First-principles data

O9 P3 Rb1 Zn1 (No. 155) by DD-r2SCANH with spin-orbit coupling -> theoretical electronic band gap 9.84 eV
alpha-Sn₂P₂O₇ by an optimally tuned hybrid with spin-orbit coupling -> theoretical electronic band gap 5.92 eV
Au1 In1 Se2 (No. 113) by HSE06 -> theoretical electronic band gap 2.41 eV
Au3 Ho1 (No. 194) by PBE -> bulk modulus B_0 106 GPa
Br11 Mo1 O2 W2 (No. 2) by r2SCAN+rVV10 -> formation energy -0.92 eV/atom
N3 Sm1 Th1 Zn1 (No. 160) by r²SCAN (remark: 4f moments left out) -> net magnetization 0.00 μB/atom
Ag1 P1 Sr1 (No. 194) by HSE06 -> mean atomic volume 23.4 Å³ per atom; vs observed: volume = 23.09 Å³/atom (diffraction)
Fe3GaSe6 (P63) by r²SCAN -> largest site-resolved magnetic moment 3.49 Bohr magnetons, magnetization 0.00 T, energetic preference for ferromagnetism over the lowest-lying alternative ordering -301 meV per magnetic atom
Mn1 Pd1 Y1 (No. 12) by r²SCAN -> largest site-resolved magnetic moment 4.12 Bohr magnetons, magnetization 0.00 T, magnitude of the spin polarization at the Fermi level 0.0 %, energetic preference for ferromagnetism over the lowest-lying alternative ordering -12 meV per magnetic atom
Al3 Te5 Tl1 (No. 63) by r2SCAN+rVV10 -> formation energy -0.49 eV/atom
NiO(OH) (P21/c) by r2SCAN+U -> density 5.15 g cm⁻³, E_hull (compound itself excluded from the hull) 28 meV per atom, D(E_F) 0.11 per eV per atom; vs observed: NiO(OH) (β): density = 4.62 g/cm³ (powder, X-ray diffraction)
O6 Sr1 Ti2 U1 (No. 31) by r²SCAN -> largest site-resolved magnetic moment 2.29 Bohr magnetons, magnetization 0.20 T, magnitude of the spin polarization at the Fermi level 65 %
Ba1 I5 Sb1 Sr3 (No. 8) by r2SCAN+D3 -> net magnetization 0.00 μB/atom
As2 Ca1 Ce1 O8 (No. 119) by DD-r2SCANH with spin-orbit coupling -> E_g^dir − E_g (DD-r2SCANH) 0.04 eV
Fe1 P1 S1 (No. 14) by HSE06 -> theoretical electronic band gap 1.19 eV; vs observed: band gap = 0.25 eV (arsenopyrite type, ceramic, thermal gap, from data above 500 K, resistivity versus temperature)
Pb1 Te2 Tl2 (No. 166) by r²SCAN -> formation energy -0.39 eV/atom
antiperovskite Ba3SnO (Pm-3m) by r2SCAN+rVV10 -> mean atomic volume 32.1 Å³ per atom; vs observed: volume = 32.34 Å³/atom (diffraction)
N3 Na3 W1 (No. 36) by r²SCAN -> density 4.55 g cm⁻³, E_coh 4.26 eV/atom
Ba1 Cd4 Sr1 (No. 44) by r²SCAN -> net magnetization 0.00 μB/atom
As3 Na1 Zn4 (No. 160) by r²SCAN -> bulk modulus B_0 50 GPa
Li2PbO2 (Imm2) by r²SCAN -> formation energy -1.60 eV/atom
I10 Nb4 O5 (No. 5), (0 0 1) facet, against: water by band alignment (HSE06, as a correction to r2SCAN+rVV10) -> height of the HSE06 conduction band edge above the water reduction level at pH 7 -0.72 eV, VBM offset below the O₂/H₂O redox level at pH 7 (HSE06) 0.91 eV, min(HER margin, OER margin) at pH = 7 from HSE06 -0.72 eV
Ge3 La1 Mn1 (No. 194) by PBE -> net magnetization 0.40 μB/atom
Al1 F6 Lu1 (No. 225) by PBE0 -> theoretical electronic band gap 10.25 eV